DFT results

Task: estimate the TPSS result for rutile GeO2 (space group P42/mnm) (at 12 GPa).
Answer: volume 9.3 Å³ per atom
As measured, GeO2 (P42/mnm) at ambient pressure has a volume of 9.21 Å³/atom (diffraction).

Task: estimate the DFT-PBE result for Mg2CdZnO4 (space group Pm) ((001) biaxial strain, ε = -0.8%).
Answer: theoretical Eg 1.21 eV

Q: What does PET-MAD-S 1.6 (machine-learned potential) give for Mg6As3P (space group R-3m)?
A: The formation energy is -0.62 eV/atom.

Task: estimate the DFT-PBE result for rutile-type magnesium dihydride (pressure: 16 GPa).
Answer: change in cell volume -19.93 %

Q: What does DFT-HSE06 give for Cu2InAlO4 (space group P-3m1) (on the lattice of Cu2GaAlO4)?
A: The theoretical min. direct gap is 3.495 eV.

Q: What does PBE+D3(BJ) give for Ga4TeSe3 (space group P3m1) (pressure: 4 GPa)?
A: The volume is 23.5 Å³ per atom.

Task: estimate the DFT-PBEsol result for TiO2 (titanium(IV) oxide) (space group Fd-3m).
Answer: effective mass of electrons 0.92 m_e
As measured, TiO2 (anatase, I41/amd) has an electron mass of 1 m_e (approximate).

Task: estimate the DFT-PBE result for monoclinic zirconium oxide (space group P21/c) ((001) biaxial strain, ε = +3%).
Answer: first-shell Zr bond distance (max.) 2.375 Å and strain component in the direction normal to (001) -2.437 %

Task: estimate the DFT-PBEsol result for CoTiCu2 (space group Pmmm).
Answer: isotropic Poisson ratio (VRH) 0.360, longitudinal acoustic velocity (polycrystalline average) 5.567 km s⁻¹, speed of sound (shear waves, polycrystal) 2.604 km s⁻¹ and Debye temperature ΘD from the average sound velocity 383.1 K

Task: estimate the vdW-DF-cx result for an isolated sheet of PbSn3O4 (remark: doubtful).
Answer: EA 2.51 eV

Task: estimate the HSE06@PBE result for orthorhombic silver(I) sulfate ((100) biaxial strain, ε = -3%).
Answer: theoretical Eg 3.09 eV
As measured, unstrained Ag2SO4 (orthorhombic, Fddd) has a band gap of 3.86 eV (powder, 300 K, UV-vis-NIR diffuse reflectance).

Task: estimate the DFT-PBE result for NiSi2 (space group Fm-3m) (remark: without LO-TO splitting).
Answer: maximum zone-center phonon frequency (no LO-TO splitting) 313 cm-1

Task: estimate the DFT-PBE result for trigonal barium silicide ((0001) in-plane biaxial strain of -4.5%, no out-of-plane cell relaxation).
Answer: frequency of the lowest Γ-point optical mode (negative values denote imaginary frequencies) 147.3 cm-1

Task: estimate the DFT-PBEsol result for Cd4HfSnO8 (space group P2/m) (remark: doubtful).
Answer: harmonic mean of the directional hole effective masses 1.819 m_e

Task: estimate the DFT (LDA) result for an isolated sheet of BiSbSe3 (in-plane εxx = εyy = +1%) (remark: without LO-TO splitting).
Answer: maximum zone-center phonon frequency (no LO-TO splitting) 201 cm-1

Task: estimate the GW (G0W0@PBEsol) result for SnSiO4 (space group Cmmm) (-3% biaxial strain in the (001) plane).
Answer: theoretical Eg 4.77 eV

Task: estimate the DFT (LDA) result for PbHgSSe (space group P-6m2).
Answer: density of states within about 0.2 eV of the Fermi energy 0.197 states/eV per atom

Task: estimate the DFT-PBEsol result for In2B3Al3N8 (space group Pm) (remark: doubtful: it includes the strain energy of another functional's geometry).
Answer: formation energy -0.80 eV/atom

Q: What does DFT-PBEsol give for Na4Sb3Br3 (space group Cm)?
A: The mean distance between the Na site and its first-shell neighbors is 2.843 Å.

Task: estimate the vdW-DF-cx result for ZnSiN2 (space group P3m1).
Answer: frequency of the lowest Γ-point optical mode (negative values denote imaginary frequencies) 168.8 cm-1

Q: What does SevenNet-0 (machine-learned potential) give for TiVO3 (space group R-3) (remark: not the ground state)?
A: The volume is 10.9 Å³ per atom.

Q: What does DFT-PBE give for In2GaAs3 (space group P63mc)?
A: The volume is 27.7 Å³ per atom.

Task: estimate the DFT-PBEsol result for WMo6 (space group Fmmm) ((001) biaxial strain, ε = +0.75%).
Answer: first-shell Mo bond distance (max.) 2.734 Å and strain component in the direction normal to (001) -0.669 %

Task: estimate the PET-OMAD-S (machine-learned potential) result for In5Ga3N8 (space group P-4) (+0.5% biaxial strain in the (001) plane).
Answer: volume 13.9 Å³ per atom

Q: What does DFT-r2SCAN give for an isolated sheet of Ga2SeS (remark: doubtful)?
A: The EA is 3.69 eV.

Task: estimate the DFT (LDA) result for an isolated sheet of Bi2Se2Te (in-plane εxx = εyy = +1.6%).
Answer: energy relative to the unstrained structure 3.664 meV atom⁻¹ and mean in-plane 2D stress (positive = tensile) 1.216 N/m

Task: estimate the DFT-HSE06 result for AuCl (space group P63/mmc).
Answer: theoretical min. direct gap 0.814 eV

Q: What does DFT-r2SCAN give for NaCuAs (space group P63/mmc) (same cell size and shape as NaAgAs)?
A: The average nearest-neighbour interatomic distance is 2.818 Å and the Cu-site bond length averaged over the 3 nearest neighbours is 2.677 Å.

Task: estimate the GFN1-xTB (tight binding) result for SiSn (space group Pm-3m).
Answer: relative energy E_rel (reference: P-3m1 structure) -96.39 meV atom⁻¹

Q: What does PBE+U give for EuAu3Ge (space group P4/nmm)?
A: The magnetic moment is 0.00 μB per atom.

Task: estimate the MACE-MPA-0 (machine-learned potential) result for FeCoPd2 (space group Fm-3m).
Answer: formation energy 0.10 eV/atom

Task: estimate the DFT-PBEsol result for Sc2InGaO6 (space group R3) (+4.5% shear strain between [0001] and [11-20]).
Answer: energy relative to the unstrained structure 5.494 meV atom⁻¹ and shear stress τ 3.446 GPa